DFT results

Task: estimate the r2SCAN result for BiVO4 (I41/acd).
Answer: V/N 14.2 Å³ per atom
When BiVO4 (Pbcn) is measured, the volume is 13.44 Å³/atom (diffraction).

Task: estimate the r²SCAN+U result for K3NaFeWO8 (P3m1).
Answer: V/N 16.4 Å³ per atom